DFT results

Formula  Symmetry  Functional  Vibrationally corrected r²SCAN volume at 300 K [A^3/atom]  expt.
Th2Zn17-type Al2Fe15Sm2  -  r²SCAN, at 300 K with vibrations  14.39  -
chalcopyrite silver gallium telluride  -  r²SCAN, at 300 K with vibrations  30.99  volume 29.51 Å³/atom (diffraction)
Bi2Ba2O2Te3  C2/m  r²SCAN+rVV10, at 300 K with vibrations  30.41  -
L21 FeCo2Si  -  r²SCAN, at 300 K with vibrations  11.08  -
B1 titanium carbide  -  r²SCAN, at 300 K with vibrations  10.23  volume 10.13 Å³/atom (diffraction)